DFT results

Measurements on unstrained BN (zincblende, F-43m) find a band gap of 6.4 eV (300 K, indirect). With HSE06@PBE, we obtain for BN (F-43m) (-1.5% biaxial strain in the (001) plane) a theoretical band-gap energy of 5.67 eV.
Experimentally, unstrained InP (F-43m) has a band gap of 1.35 eV (300 K). With GW (G0W0 from PBE), we obtain for InP (-1% [111] uniaxial strain) a theoretical band-gap energy of 1.28 eV.
Measurements on GeTe (R3m) at ambient pressure find an optical gap of 0.8 eV (crystalline, approximate absorption edge, probably Burstein-shifted above the true gap). Calculations on α-GeTe (at 4 gigapascals) with SCAN (remark: doubtful: the gap is so narrow that the bands may be crossed or inverted) yield a theoretical band-gap energy of 0.07 eV.
Calculations on InScY2N4 (R-3m) with DFT (r2SCAN) yield a theoretical band-gap energy of 1.22 eV.
Measurements on unstrained BeTe (F-43m) find a band gap of 2.8 eV. Calculations on B3 BeTe (+2.4% isotropic strain within the (110) plane) with HSEsol yield a theoretical band-gap energy of 2.42 eV.
In the lab, unstrained Mg2Si (cubic, Fm-3m) shows a band gap of 0.77 eV. With hybrid DFT (HSE06), we obtain for β-Mg2Si (-3% [001] uniaxial strain) (remark: doubtful: the step to a band edge, which was taken from another method's bands, may not hold here) a theoretical band-gap energy of 0.36 eV.
With HSE06@PBE, we obtain for InB3N4 (P-43m) a theoretical band-gap energy of 4.70 eV.
As measured, unstrained NiAs (niccolite, P63/mmc) has a band gap of 0 eV (metallic, no gap). Calculations on nickeline (NiAs) (P63/mmc) (+1% biaxial strain in the (11-20) plane) with DFT-PBE yield a theoretical band-gap energy of 0.00 eV.
With GW (G0W0 from PBE), we obtain for Rb2SiF6 (Fm-3m) a theoretical band-gap energy of 11.48 eV.
With PBE0@PBE, we obtain for Li4I3Br (Pm-3m) a theoretical band-gap energy of 5.90 eV.
Calculations on ε-HfH2 with TPSS yield a theoretical band-gap energy of 0.00 eV.
Experiment gives SrS (Fm-3m) at ambient pressure a band gap of 4.1 eV. With HSE06@PBE, we obtain for rock-salt SrS (Fm-3m) (at 4 GPa) a theoretical band-gap energy of 3.33 eV.
In experiments on unstrained Zn2Hf (cubic Laves, MgCu2 type, Fd-3m), the band gap is 0 eV (a metal, no gap). With DFT (LDA), we obtain for C15 Zn2Hf (under biaxial strain of +1.6% in the (001) plane, other dimensions fixed) a theoretical band-gap energy of 0.00 eV.
Calculations on Ru3TaTi2 (P4/mmm) with LDA+SOC yield a theoretical band-gap energy of 0.00 eV.
In the lab, unstrained BaF2 (Fm-3m) shows a band gap of 10.5 eV. With HSE06@PBE, we obtain for frankdicksonite (BaF2) (-1.5% [110] uniaxial strain) a theoretical band-gap energy of 8.90 eV.
Calculations on cubic K3Bi (Fm-3m) (at 1 GPa) with HSE06@PBE yield a theoretical band-gap energy of 0.97 eV.